DFT results

a learned potential, at 300 K with vibrations, on a structure that the potential relaxed and DFT didn't gives K$_5$Sr$_2$P$_3$ (space group P6$_3$mc) a volume at 300 K with vibrations by a learned potential of 31.30 Å³ per atom.
a learned potential, at 300 K with vibrations, on a structure that the potential relaxed and DFT didn't gives LiDyPdBi (space group F$\bar{4}$3m) a volume at 300 K with vibrations by a learned potential of 20.27 Å³ per atom.
a learned potential, at 300 K with vibrations, on a structure that the potential relaxed and DFT didn't gives LiNi$_2$MnO$_4$ (space group Cmmm) a volume at 300 K with vibrations by a learned potential of 9.10 Å³ per atom.
a learned potential, at 300 K with vibrations, on a structure that the potential relaxed and DFT didn't predicts that MgNiN (space group P-6m2) has a volume at 300 K with vibrations by a learned potential of 13.79 Å³ per atom.
a learned potential, at 300 K with vibrations, on a structure that the potential relaxed and DFT didn't predicts that BaIr4As12 (space group Im-3) has a volume at 300 K with vibrations by a learned potential of 18.71 Å³ per atom.
a learned potential, at 300 K with vibrations, on a structure that the potential relaxed and DFT didn't predicts that anti-Th3P4-type Y$_4$Sb$_3$ has a volume at 300 K with vibrations by a learned potential of 27.24 Å³ per atom. In experiments on Y4Sb3 (I-43d), the volume is 26.47 Å³/atom (diffraction).
a learned potential, at 300 K with vibrations, on a structure that the potential relaxed and DFT didn't predicts that Nd2Ni3As4 (space group P-4m2) has a volume at 300 K with vibrations by a learned potential of 17.78 Å³ per atom.
a learned potential, at 300 K with vibrations, on a structure that the potential relaxed and DFT didn't predicts that CaAgBi (space group Pnma) has a volume at 300 K with vibrations by a learned potential of 26.33 Å³ per atom.
a learned potential, at 300 K with vibrations, on a structure that the potential relaxed and DFT didn't predicts that Ho2MgZrAs4 (space group P4/mmm) has a volume at 300 K with vibrations by a learned potential of 22.37 Å³ per atom.
a learned potential, at 300 K with vibrations, on a structure that the potential relaxed and DFT didn't predicts that Zr$_3$C$_2$ (space group Fddd) has a volume at 300 K with vibrations by a learned potential of 15.50 Å³ per atom.
a learned potential, at 300 K with vibrations, on a structure that the potential relaxed and DFT didn't predicts that ZrMoP (space group P$\bar{6}$2m) has a volume at 300 K with vibrations by a learned potential of 15.83 Å³ per atom.
a learned potential, at 300 K with vibrations, on a structure that the potential relaxed and DFT didn't gives Rh3Sn7 (space group Im-3m) a volume at 300 K with vibrations by a learned potential of 20.51 Å³ per atom.